Calculated properties

HSE06 gives BaIrAl4 [Pmma] a calculated band gap of 0.00 eV.
HSE06 predicts that UCuGe [P-6m2] has a calculated band gap of 0.00 eV.
r²SCAN+SOC gives BeTl₂SiTe₄ [I4̄2m] a calculated band gap of 0.48 eV.
r²SCAN gives the (11-20) surface of CsPbTlCl6 [P312] (7.2 Å film) a calculated band gap of 2.79 eV.
r²SCAN+D3(BJ) gives the (010) surface of Sc-Cu-Zn compound Sc₆Cu₅Zn [Cmmm] (t_film = 13.7 Å) a calculated band gap of 0.00 eV.
BEEF-vdW gives the (101̄1) surface of ruthenium iridium oxide (Ru₂IrO₆) [P3̄m1] (t_film = 11.2 Å) a calculated band gap of 0.00 eV.
HISS gives the (001) surface of magnesium yttrium fluoride (MgY₂F₈) [C2/m] (t_film = 12.9 Å) a calculated band gap of 9.44 eV.
DSH gives Cs2RbAg3As2 [R-3m] a calculated band gap of 2.29 eV.
rVV10 gives a 2D form of PtPd₂Te₃Se₃ [R3] (N = 3 layers) a calculated band gap of 0.00 eV.
HSE06 predicts that the (100) surface of Sc-Rh-Cu compound ScRhCu₂ [I4/mmm] (t_film = 5.5 Å) has a calculated band gap of 0.00 eV.
r²SCAN+SOC predicts that the (001) surface of tungsten gallium aluminum germanide (W₃GaAl₃Ge₂) [C2] (t_film = 13.3 Å) has a calculated band gap of 0.00 eV.
HSE06+D3(BJ) predicts that Sn₃SSe₅ [P31m] has a calculated band gap of 1.46 eV. Experimentally, Sn3SSe5 (alloy, P-3m1) has an optical gap of 1.41 eV (300 K, piezoreflectance).
HSE12s gives PbGe₂Se₃ [Cmcm] a calculated band gap of 0.00 eV.
GGA-PBEsol gives calcium manganese iron carbide (Ca₂Mn₃FeC₄) [C2] a calculated band gap of 0.00 eV.
r²SCAN+SOC predicts that the (10-10) surface of Hf2N [P-3m1] (13.9 Å film) has a calculated band gap of 0.00 eV.
HSE06 gives the (112̄0) surface of yttrium scandium copper oxide (YScCu₂O₄) [P3̄m1] (t_film = 6.7 Å) a calculated band gap of 3.44 eV.